| Crystal | Space group | Case | experiment | Method | Remark | Result |
|---|---|---|---|---|---|---|
| MgB4 | Pnma, no. 62 | germanium incorporated on the boron sublattice (5-fold site), 1 out of 32 | - | HSE06 | - | theoretical maximum gap around the Fermi energy 0.448 eV; theoretical highest occupied to lowest unoccupied eigenvalue gap 0.000 eV |
| WMo3S2Se6 | Pmm2, no. 25 | vanadium incorporated on the molybdenum sublattice (site 2 of 3), 1 out of 6 | - | GFN1-xTB (tight binding) | doubtful: it relaxed to a cell whose proportions differ from the given one's by over 8% | theoretical maximum gap around the Fermi energy 0.411 eV; theoretical highest occupied to lowest unoccupied eigenvalue gap 0.000 eV |
| ordered Ge0.25Si0.75 | Pmm2, no. 25 | neutral germanium-on-silicon antisite (next to 1 Ge and 3 Si), 32-atom simulation cell | - | B1WC | - | theoretical maximum gap around the Fermi energy 0.837 eV; theoretical highest occupied to lowest unoccupied eigenvalue gap 0.837 eV |
| ordered Sn0.25Si0.25Ge0.5 | Pmc2_1, no. 26 | aluminum incorporated on the tin sublattice (site 2 of 2), 1 out of 8 | - | HSE06 | - | theoretical maximum gap around the Fermi energy 0.286 eV; theoretical highest occupied to lowest unoccupied eigenvalue gap 0.000 eV |
| Al5NAs4 | Cm, no. 8 | neutral arsenic-on-aluminum antisite (site 2 of 5), 50-atom simulation cell | - | PBE0-1/3 | doubtful | theoretical maximum gap around the Fermi energy 1.508 eV; theoretical highest occupied to lowest unoccupied eigenvalue gap 1.508 eV |
| CaCdPH | P63mc | - | - | HSE06 | - | theoretical maximum gap around the Fermi energy 1.875 eV; theoretical highest occupied to lowest unoccupied eigenvalue gap 1.875 eV |
| tetragonal Rb2KInF6 | - | - | - | evGW0@r²SCAN | - | theoretical maximum gap around the Fermi energy 9.788 eV; theoretical highest occupied to lowest unoccupied eigenvalue gap 9.788 eV |
| Mg3HfTi2N6 | C2/m | - | - | r²SCAN0 | - | theoretical maximum gap around the Fermi energy 2.458 eV; theoretical highest occupied to lowest unoccupied eigenvalue gap 2.458 eV |
| In4GaP2As3 | C2 | Hg substituting for In (next to 3 As and 1 P), 1 in 12 | - | HSE06 | - | theoretical maximum gap around the Fermi energy 0.743 eV; theoretical highest occupied to lowest unoccupied eigenvalue gap 0.000 eV |
| β-AgGaO2 | - | zinc incorporated on the gallium sublattice, 1 out of 8 | undoped AgGaO2 (Pna21): band gap = 2.19 eV (powder) | DD-r²SCANH | - | theoretical maximum gap around the Fermi energy 1.297 eV; theoretical highest occupied to lowest unoccupied eigenvalue gap 0.612 eV; total spin moment ms of the cell 1 μB; maximum local spin moment 0.311 μB |
| CuInAl4O8 | F-43m, no. 216 | - | - | B3PW91 | doubtful | theoretical maximum gap around the Fermi energy 1.898 eV |
| Na3Sn2F6Cl | R-3c | - | band gap = 3.88 eV (UV-vis-NIR diffuse reflectance) | TPSSh | - | theoretical maximum gap around the Fermi energy 4.078 eV; theoretical highest occupied to lowest unoccupied eigenvalue gap 4.078 eV |
| LiBaBi | P63/mmc | - | - | AM05 | - | theoretical maximum gap around the Fermi energy 0.416 eV; theoretical highest occupied to lowest unoccupied eigenvalue gap 0.416 eV |
| SiO2 | I-42d, no. 122 | lead incorporated on the silicon sublattice, 1 out of 16 | undoped SiO2 (phase not stated): band gap = 9.0 eV (indirect) | LDA | doubtful | theoretical maximum gap around the Fermi energy 2.949 eV |
| LaBi2O4I | P4/mmm, no. 123 | magnesium incorporated on the bismuth sublattice, 1 out of 8 | - | optB88-vdW | - | theoretical maximum gap around the Fermi energy 1.640 eV; theoretical highest occupied to lowest unoccupied eigenvalue gap 0.000 eV |
| Ga4NPAs2 | P-4m2 | neutral As-on-P antisite, 32-atom cell | - | HISS | - | theoretical maximum gap around the Fermi energy 1.131 eV; theoretical highest occupied to lowest unoccupied eigenvalue gap 1.131 eV |
| In3AlAs3Sb | Pm, no. 6 | - | - | HSE06 | - | theoretical maximum gap around the Fermi energy 0.646 eV; theoretical highest occupied to lowest unoccupied eigenvalue gap 0.646 eV |
| MgCdZn2Se4 | I-42m, no. 121 | - | - | HSE06 | - | theoretical maximum gap around the Fermi energy 2.405 eV; theoretical highest occupied to lowest unoccupied eigenvalue gap 2.405 eV |
| Ge5Si2 | Cm, no. 8 | neutral vacant silicon site (site 1 of 4), 42-atom simulation cell | - | HSE06 | - | theoretical maximum gap around the Fermi energy 0.304 eV; theoretical highest occupied to lowest unoccupied eigenvalue gap 0.000 eV |
| LuF3 | Pm-3m, no. 221 | hafnium incorporated on the lutetium sublattice, 1 out of 8 | - | r²SCAN | - | theoretical maximum gap around the Fermi energy 6.442 eV; theoretical highest occupied to lowest unoccupied eigenvalue gap 0.000 eV |
| TiTcPtAl | F-43m, no. 216 | neutral titanium-on-aluminum antisite, 32-atom simulation cell | - | HSE06 | - | theoretical maximum gap around the Fermi energy 0.652 eV; theoretical highest occupied to lowest unoccupied eigenvalue gap 0.000 eV |
| CuAu-ordered CuInS2 | P-4m2, no. 115 | tellurium incorporated on the indium sublattice, 1 out of 8 | undoped CuInS2 (chalcopyrite, I-42d): band gap = 1.5 eV (298 K) | HISS | - | theoretical maximum gap around the Fermi energy 1.176 eV; theoretical highest occupied to lowest unoccupied eigenvalue gap 1.176 eV; total spin moment ms of the cell 1 μB; maximum local spin moment 0.277 μB |
| Sn5O6 | P2_1/c, no. 14 | nitrogen incorporated on the oxygen sublattice (site 3 of 3), dopant: N, 8.33% | - | HSE06 | - | theoretical maximum gap around the Fermi energy 1.240 eV; theoretical highest occupied to lowest unoccupied eigenvalue gap 0.000 eV |
| AgCuF6 | R-3, no. 148 | zinc incorporated on the copper sublattice, 1 out of 4 | - | r²SCAN | - | theoretical maximum gap around the Fermi energy 0.302 eV |
| cubic GaP | - | - | band gap = 2.24 eV (sphalerite, 298 K) | HSE06 | - | theoretical maximum gap around the Fermi energy 2.269 eV; theoretical highest occupied to lowest unoccupied eigenvalue gap 2.269 eV |
| In2Ga4P5As | P3m1, no. 156 | lead incorporated on the gallium sublattice (site 2 of 4), dopant: Pb, 6.25% | - | EV93 | doubtful: the moment doesn't fit the electron count, so bands are partly filled on this k-mesh | theoretical maximum gap around the Fermi energy 0.299 eV; theoretical highest occupied to lowest unoccupied eigenvalue gap 0.000 eV |
| scheelite-type BaMoO4 | I4_1/a, no. 88 | silver incorporated on the molybdenum sublattice, 1 out of 4 | BaMoO4 (I41/a): optical gap = 4.43 eV (at an unstated temperature, by optical absorption, on a single crystal) | MVS | doubtful | theoretical maximum gap around the Fermi energy 1.662 eV |
| ordered Sn0.1Ge0.3Si0.6 | Imm2, no. 44 | - | - | HSE06 | - | theoretical maximum gap around the Fermi energy 0.603 eV; theoretical highest occupied to lowest unoccupied eigenvalue gap 0.603 eV |
| Sc3In2GaN6 | Amm2, no. 38 | neutral vacant scandium site (site 3 of 3), 24-atom simulation cell | - | HSE06 | - | theoretical maximum gap around the Fermi energy 1.159 eV; theoretical highest occupied to lowest unoccupied eigenvalue gap 0.000 eV |
| ZrS3 | P2_1/m, no. 11 | bismuth incorporated on the zirconium sublattice, 1 out of 8 | undoped ZrS3 (monoclinic, P21/m): optical gap = 2.17 eV (single crystal, optical transmission) | rVV10 | - | theoretical maximum gap around the Fermi energy 0.915 eV; theoretical highest occupied to lowest unoccupied eigenvalue gap 0.090 eV |
| CdIn2GeO6 | R3 | neutral In vacancy (site 1 of 2), 40-atom cell | - | r²SCAN | - | theoretical maximum gap around the Fermi energy 0.671 eV; theoretical highest occupied to lowest unoccupied eigenvalue gap 0.600 eV |
| GeSb4S7 | P2_1/m, no. 11 | phosphorus incorporated on the sulfur sublattice (site 6 of 7), 1 out of 28 | - | HSE06 | doubtful: a hybrid seldom loses a moment, so this one has probably kept a false state from its start | theoretical maximum gap around the Fermi energy 1.141 eV; theoretical highest occupied to lowest unoccupied eigenvalue gap 0.000 eV; total spin moment ms of the cell 0.000 μB; maximum local spin moment 0.000 μB |